Compound  Space group  Case  Theory  Remark  Result  measured
hexagonal Mn3Ir  P6_3/mmc, No. 194  -  r2SCAN  doubtful: the run may have ended in a false, metastable or unconverged electronic or spin state  density of states within about 0.4 eV of the Fermi level 1.015 states/eV per atom  -
orthorhombic ZrW6  Fmmm, No. 69  -  r2SCAN  -  density of states within about 0.4 eV of the Fermi level 0.526 states/eV per atom  -
hcp Zn  -  (10-10) face, t_film = 13.6 Å  LDA  doubtful  density of states within about 0.4 eV of the Fermi level 0.233 states/eV per atom  -
orthorhombic TiAl3  Cmmm, No. 65  neutral Ti vacancy, 36 atoms/cell  rev-vdW-DF2  -  density of states within about 0.4 eV of the Fermi level 0.525 states/eV per atom  -
orthorhombic ordered Ta0.2Nb0.8N  Amm2, No. 38  -  PBEsol  -  density of states within about 0.4 eV of the Fermi level 0.146 states/eV per atom  -
monoclinic TaW2C3  Pm, No. 6  -  PBEsol  -  density of states within about 0.4 eV of the Fermi level 0.459 states/eV per atom  -
trigonal ZrMoSe2Te2  P3m1, No. 156  -  r²SCAN+rVV10  -  density of states within about 0.4 eV of the Fermi level 0.375 states/eV per atom  -
YCoGa5  P4/mmm  Fe substituting for Co, 1 in 4  LDA  -  density of states within about 0.4 eV of the Fermi level 0.365 states/eV per atom  -
MnP-type NiGe  -  (010) face, t_film = 5.2 Å  PBEsol  -  density of states within about 0.4 eV of the Fermi level 0.542 states/eV per atom  -
hexagonal ordered Ta0.5Nb0.5S2  P-6m2, No. 187  neutral interstitial C atom, 24 atoms/cell  r²SCAN+SOC  doubtful  density of states within about 0.4 eV of the Fermi level 0.499 states/eV per atom  -
tetragonal CoPtNi  I4mm, No. 107  -  PBEsol  -  density of states within about 0.4 eV of the Fermi level 1.185 states/eV per atom; spin polarisation near the Fermi level -57.25 %; largest spin moment on one atom 1.815 μB  -
triclinic Hf4Zr4C3N5  P1, No. 1  neutral C vacancy (next to 3 Hf and 3 Zr), 32 atoms/cell  r²SCAN+D3(BJ)  -  density of states within about 0.4 eV of the Fermi level 0.256 states/eV per atom  -
rhombohedral ordered Sn0.25Ge0.625Si0.125  R3m, No. 160  neutral Ge-on-Sn antisite defect (next to 4 Ge), 32 atoms/cell  r2SCAN  -  density of states within about 0.4 eV of the Fermi level 0.052 states/eV per atom  -
trigonal SnPtSSe3  P3m1, No. 156  neutral S interstitial, 24 atoms/cell  r2SCAN  -  density of states within about 0.4 eV of the Fermi level 0.118 states/eV per atom  -
Pt3PdBi8  R-3  -  revTPSS  -  density of states within about 0.4 eV of the Fermi level 0.430 states/eV per atom  -
tetragonal WGe2  I4/mmm, No. 139  -  revTPSS  -  density of states within about 0.4 eV of the Fermi level 0.256 states/eV per atom  -
alpha-Ti  -  -  PBE  -  density of states within about 0.4 eV of the Fermi level 1.258 states/eV per atom; Drude plasma energy (mean over directions) 3.823 eV; Drude plasma energy (in the basal plane) 3.791 eV; Drude plasma energy (along c) 3.887 eV; resistivity times mean free path, ρλ (mean over directions) 11.71 10⁻¹⁶ Ω m²; resistivity times mean free path, ρλ (in the basal plane) 12.67 10⁻¹⁶ Ω m²  plasma energy 2.52 eV (Drude fit by eye to infrared optical constants)
trigonal Au3Cu3Sn5Bi  P3m1, No. 156  Ag substituting for Au (site 2 of 3), 11.1% Ag-doped  PBEsol  -  density of states within about 0.4 eV of the Fermi level 0.360 states/eV per atom  -
rhombohedral RuAl  R-3m, No. 166  neutral Ru-on-Al antisite defect, +1% biaxial strain in the (111) plane, 32-atom supercell  PBEsol  -  density of states within about 0.4 eV of the Fermi level 0.827 states/eV per atom  -
Si7C  Amm2  Al substituting for Si (site 5 of 5), 1 in 28  GFN1-xTB (tight binding)  -  density of states within about 0.4 eV of the Fermi level 0.216 states/eV per atom  -
La2CuAl7  P4mm  Fe substituting for Cu, 1 in 4  r2SCAN  -  density of states within about 0.4 eV of the Fermi level 0.346 states/eV per atom  -
tetragonal Ti4Nb3Al9  P4/mmm, No. 123  neutral Ti-on-Nb antisite defect (site 1 of 2), 32 atoms/cell  PBEsol  -  density of states within about 0.4 eV of the Fermi level 0.650 states/eV per atom  -
Sn  P63/mmc  Sb substituting for Sn (site 1 of 2), 3.12% Sb  LDA  -  density of states within about 0.4 eV of the Fermi level 0.131 states/eV per atom  -
tetragonal La4BiSb  I4mm, No. 107  Si substituting for Sb, 1 of 5 replaced  PBE  -  density of states within about 0.4 eV of the Fermi level 1.216 states/eV per atom  -
tetragonal Ta2Si  I4/mcm, No. 140  Sn substituting for Ta, 1 of 16 replaced  PBE  -  density of states within about 0.4 eV of the Fermi level 0.580 states/eV per atom  -
orthorhombic PdGe  -  -  PBEsol  -  density of states within about 0.4 eV of the Fermi level 0.279 states/eV per atom  -
trigonal GeSi3C3Sn  P3m1, No. 156  -  PBE  -  density of states within about 0.4 eV of the Fermi level 0.126 states/eV per atom  -
trigonal TaWS3Te  P3m1, No. 156  neutral Te vacancy, 24 atoms/cell  optB88-vdW  -  density of states within about 0.4 eV of the Fermi level 0.398 states/eV per atom  -
cubic ZnCuRh4O8  F-43m, No. 216  -  PBEsol  -  density of states within about 0.4 eV of the Fermi level 0.388 states/eV per atom; energy of mixing from ZnRh2O4 and CuRh2O4 in the Fd-3m structure -2.061 meV/atom  -
rhombohedral HfZrCN  R3m, No. 160  -  LDA  -  density of states within about 0.4 eV of the Fermi level 0.234 states/eV per atom  -
Ni3Fe  Cmmm  Cu substituting for Ni (next to 2 Fe and 10 Ni), 16.7% Cu  PBEsol  -  density of states within about 0.4 eV of the Fermi level 1.014 states/eV per atom; spin polarisation near the Fermi level -56.19 %; net spin moment of the cell 8.13 μB; largest spin moment on one atom 2.671 μB  -
trigonal Hf2ZrTa3N6  P3m1, No. 156  neutral Hf-on-Ta antisite defect (site 1 of 3), 48 atoms/cell  r²SCAN+D3(BJ)  -  density of states within about 0.4 eV of the Fermi level 0.285 states/eV per atom  -